Formula; Space group; Case; Method; Remark; Result; experiment
AuSe; C2/m; -; AM05; -; atomic volume 24.9 Å^3/atom; volume 23.02 Å³/atom (diffraction)
C40 NbSi2; P6_222; -; LAK; -; heat of formation -0.46 eV per atom; formation enthalpy -32.1 kcal/mol (298 K)
rhombohedral Sb; -; -; PBEsol; -; atomic volume 29.8 Å^3/atom; volume 30.21 Å³/atom (299 K, diffraction)
skutterudite Os4CeP12; -; -; rVV10; -; spin magnetic moment of Ce 0.00 μ_B; -
Na2Ti3O7; P21/m; -; vdW-DF3-opt2; -; atomic volume 12.1 Å^3/atom; volume 12.16 Å³/atom (diffraction)
hexagonal GaPtMn; P6_3/mmc; -; r²SCAN; -; cohesive energy 4.57 eV per atom; -
beta-FeSe; P4/nmm; -; RPBE; in its own antiferromagnetic order; net spin moment 0.00 μB/atom; -
CeB6; Pm-3m; -; PBEsol; -; spin magnetic moment of Ce 0.56 μ_B; ordered moment 0.7 μB (CaB6 type, for Ce, 1.3 K)
pyrite-type NiS2; Pa-3; -; vdW-DF2; -; "isotropic modulus of rigidity 41.0 GPa; isotropic modulus of elasticity E 103 GPa; aggregate Poisson's ratio 0.252; c11 114 GPa; c12 46.7 GPa; c13 46.7 GPa"; -
MnV2O4; Fd-3m; -; PBE+U; -; heat of formation -2.40 eV per atom; -
B2 CoAl; Pm-3m; -; revPBE; -; net spin moment 0.00 μB/atom; -
LuSi; Cmcm; -; HSE06+D3; -; atomic volume 19.2 Å^3/atom; -
Nb2CAs MAX phase; P6_3/mmc; -; vdW-DF3-opt2; -; "c33 350 GPa; c44 173 GPa; c66 113 GPa"; -
β-Ga2O3; C2/m; r2SCAN-optimized structure; DD-RSH-CAM with spin-orbit coupling; -; computed band-gap energy 5.67 eV; band gap 4.8 eV (β, 298 K)
In3Ru; P4_2/mnm; -; vdW-DF-cx; -; heat of formation -0.12 eV per atom; -
SmCsGeSe4; P2_12_12_1; -; LDA; 4f levels left out; computed band-gap energy 1.46 eV; band gap 2.2 eV
cubic TiBr4; -; -; r²SCAN; -; heat of formation -1.38 eV per atom; formation enthalpy -617.98 kJ/mol (298 K)
Th7Rh3; P63mc; -; vdW-DF-cx; -; atomic volume 26.4 Å^3/atom; volume 27.40 Å³/atom (diffraction)
zircon-type ScPO4; I41/amd; -; r²SCAN; -; top Γ-point phonon frequency ν_max with the long-range dipole-dipole (LO-TO) correction 1199 cm⁻¹; -
nichromite (Cr2NiO4); -; -; vdW-DF-cx; -; net spin moment 0.14 μB/atom; saturation moment per atom 0.0471 μB (spinel, 4 K)
TiCaSiO5; C2/c; -; LDA; -; atomic volume 11.1 Å^3/atom; volume 12.44 Å³/atom (diffraction)
WCl6; R-3; -; vdW-DF2; -; heat of formation -1.15 eV per atom; formation enthalpy -602.5 kJ/mol (298 K)
GdAlO3 perovskite; Pnma; -; RPBE; of the electrons alone, at long wavelengths; "index of refraction 2.12; optical birefringence 0.0321"; -
alpha-Sn; Fd-3m; -; MS2; without LO-TO splitting; highest phonon wavenumber at q = 0 (without LO–TO splitting) 176 cm⁻¹; Sn (alpha (diamond cubic), Fd-3m): highest zone-centre phonon 196.7 cm⁻¹ (film, 300 K, Raman mapping)